compound  symmetry  case  functional  remark  result  lab value
CdZrCSe  P3m1  uniaxially strained by -2% along [0001]  PBE  -  lattice constant a 4.038 Å; lattice constant c 6.459 Å; density 5.363 g/cm³; mean distance to the nearest neighbour 2.228 Å; shortest distance from Cd to its first shell of neighbours 2.352 Å; longest distance from Cd to its first shell of neighbours 2.352 Å  -
tungsten ditelluride  -  nanosheet  PBE  -  ionization energy 4.64 eV  -
HfZrN2  P-6m2  +2.4% biaxial strain in the (0001) plane, other dimensions held  PBE  doubtful  mean Fermi velocity 4.492 10⁵ m/s  -
ordered In0.5Sc0.5N  Pna2_1  -  PBE  -  formation energy -0.98 eV/atom  -
VMoSSe3  P3m1  cell parameters taken from TaMoSSe3  PBE+D3(BJ)  -  net magnetic moment 0.15 μB/atom  -
RbHgCl3  Pm-3m  -  PET-MAD-S 1.6 (machine-learned potential)  -  lowest optical phonon at the zone centre (negative if imaginary) 44.89 cm⁻¹  -
KLiTe  P4/nmm  +1% equibiaxial strain in (001)  PBEsol  -  energy relative to the unstrained cell 0.763 meV/atom; mean in-plane stress, positive in tension 0.401 GPa  -
BiTaSe4  Cmmm  -  r²SCAN+rVV10  doubtful: it includes the strain energy of another functional's geometry  formation energy -0.43 eV/atom  -
Ni2MnGa  Fm-3m  +0.75% uniaxial strain along [111]  PBEsol  -  lattice constant a 5.722 Å; density 8.581 g/cm³; mean distance to the nearest neighbour 2.473 Å; shortest distance from Ni to its first shell of neighbours 2.472 Å; longest distance from Ni to its first shell of neighbours 2.494 Å; mean transverse strain -0.163 %  unstrained Ni2MnGa (L21, Fm-3m): density = 8.13 g/cm³ (293 K, X-ray density from cell 5.827 A, X-ray diffraction); unstrained Ni2MnGa (L2_1, Fm-3m): a = 5.805 Å (single crystal, X-ray diffraction)
Fe3Co2Ni  Cmmm  -  PBE  -  net magnetic moment 2.10 μB/atom  -
ordered Mg0.25Zn0.75O  P3m1  +0.5% equibiaxial strain in (0001)  PET-OMat-S (machine-learned potential)  -  volume 12.4 Å³/atom  -
klockmannite copper(II) selenide  P6_3/mmc  (0001)-plane biaxial strain: +2.4%, cell clamped out of plane  PET-OMAD-S (machine-learned potential)  -  energy relative to the unstrained cell 13.68 meV/atom; mean in-plane stress, positive in tension 4.445 GPa  -
HfNbTiN3  Imm2  -  PBEsol  -  volume 10.4 Å³/atom  -
Pb2ZrSnO6  Pmm2  +1.2% equibiaxial strain in (010)  PBEsol  -  hole mass (harmonic mean over directions) 0.628 m_e; energy relative to the unstrained cell 2.933 meV/atom; mean in-plane stress, positive in tension 2.969 GPa  -
AgAl3  P4/mmm  -  PW91  -  density of states within about 0.2 eV of the Fermi level 0.362 states/eV per atom  -
CrMoC2  R-3m  -  r²SCAN+rVV10  -  density of states within about 0.2 eV of the Fermi level 0.409 states/eV per atom; mean Fermi velocity 4.084 10⁵ m/s; spin polarisation near the Fermi level 23.03 %; largest spin moment on one atom 2.220 μB  -
epsilon-iron monosilicide  P2_13  uniaxially strained by -1.6% along [111]  PBEsol  -  energy relative to the unstrained cell 3.594 meV/atom; uniaxial stress, positive in tension -6.684 GPa  -
ZrTiSeS3O2  -  nanosheet, biaxial strain ε_∥ = +4%  LDA  doubtful  mean electron effective mass 0.70 m_e  -
SnPS3  P21/c  +1.5% biaxial strain in the (001) plane  LAK  -  theoretical band gap 2.32 eV  -
HgGeBr5Cl  -  nanosheet  PBEsol  -  lattice constant a 6.605 Å; lattice constant b 6.742 Å; mean distance to the nearest neighbour 2.478 Å; height between the outermost atoms 3.020 Å  -
CoNi2Sn6  I4/mmm  -  PBEsol  -  density of states within about 0.2 eV of the Fermi level 0.397 states/eV per atom  -
wurtzite gallium arsenide  -  under uniaxial strain of -2.4% in the [1-100] direction, other dimensions fixed  PBEsol  -  lowest optical phonon at the zone centre (negative if imaginary) 50.60 cm⁻¹  -
ordered GaSe0.75S0.25  P3m1  -  GW (G0W0@PBE)  -  theoretical band gap 1.92 eV  -
ordered Sn0.25Si0.75O2  P2/m  chemically ordered, Pm  HSE06@PBE  -  theoretical band gap 5.10 eV  -
ScCu2  I4/mmm  +1.6% equibiaxial strain in (001)  r²SCAN  -  density of states within about 0.2 eV of the Fermi level 0.356 states/eV per atom; mean Fermi velocity 5.420 10⁵ m/s; energy relative to the unstrained cell 3.204 meV/atom; mean in-plane stress, positive in tension 2.281 GPa  -
KBaZrNbO6  F-43m  -  PBEsol  -  mean electron effective mass 0.48 m_e  -
ordered Ge0.1Si0.9  R3m  -2.25% equibiaxial strain in (0001)  AM05  -  theoretical band gap 0.29 eV  -
ScAg2Mg  Fm-3m  -3.6% equibiaxial strain in (110)  PET-OMAD-S (machine-learned potential)  -  volume 17.6 Å³/atom  -
Co4TiGe  P-6m2  -  PBEsol  -  volume 11.4 Å³/atom  -
L10 NiFe  P4/mmm  +0.5% equibiaxial strain in (001)  EAM (force field)  -  volume 11.4 Å³/atom  unstrained NiFe (P4/mmm): volume = 11.49 Å³/atom (diffraction)
InS  C2/m  +3% biaxial strain in the (010) plane  LDA  without LO-TO splitting  highest zone-center phonon frequency 281 cm-1  unstrained InS (Pnnm): highest zone-centre phonon = 317.6 cm⁻¹ (single crystal, 300 K, Raman scattering)
Zr4HfCN4  R3m  -  PBEsol  -  density of states within about 0.2 eV of the Fermi level 0.321 states/eV per atom  -